Computed values

* L10 CrPt (space group P4/mmm), (201) surface: r2SCAN meta-GGA work function φ 4.53 eV
* MoNiP8 (space group P-31c): r2SCAN meta-GGA average volume per atom 14.8 A^3/atom [experiment: volume = 14.63 Å³/atom (diffraction)]
* NaZnP (space group P4/nmm): derived from r2SCAN and from AFQMC on cohesion (with the RPA's size correction) volumetric cohesive energy from auxiliary-field quantum Monte Carlo 0.1334 eV/Å³
* InGaAsP (space group Cc): r2SCAN+rVV10 mass density 5.06 g/cc, energy above the lowest-energy combination of other phases 33 meV/atom, cohesive energy (E_coh) 3.48 eV per atom
* MgHfN2 (space group I4_1/amd): r2SCANh net magnetic moment μ 0.00 μB/atom
* Mg7Hf(BO3)6 (space group R-3), compare: mixture: BEEF-vdW against the same mixture relaxed again BEEF-vdW energy relative to the mixture of competing phases 38 meV/atom
* ordered AuI1.5Cl0.5 (space group P-1): r2SCAN+rVV10 shear modulus 5 GPa, elastic modulus 13 GPa
* TbTi2N (space group Cmmm): r2SCAN meta-GGA shear modulus 58 GPa, elastic modulus 147 GPa
* CsSrH3 (space group Pm-3m): r2SCAN meta-GGA average volume per atom 23.0 A^3/atom
* CsHSeO4 (space group P21/c): r2SCAN meta-GGA average volume per atom 17.7 A^3/atom
* Na2Cd(SO4)2·2H2O (space group P2_1/c): HSE06 hybrid DFT computed smallest direct gap 6.42 eV
* Y2CoSe(010) surface (space group Cmcm): r2SCAN meta-GGA E_surf 0.48 J m⁻²
* LiSnCl3 (space group R3c): r2SCAN meta-GGA bulk modulus B_0 13 GPa
* C2/c FeSiO3 clinopyroxene: r2SCAN+U net magnetic moment μ 0.00 μB/atom
* C6H5N3 (space group P2_1/c): diffusion Monte Carlo on cohesion (with LDA's fixed nodes, against r2SCAN) DMC correction to E_coh -0.03 eV per atom
* Cs2GeSe3 (space group C2/m): r2SCAN+rVV10 shear modulus 7 GPa, elastic modulus 17 GPa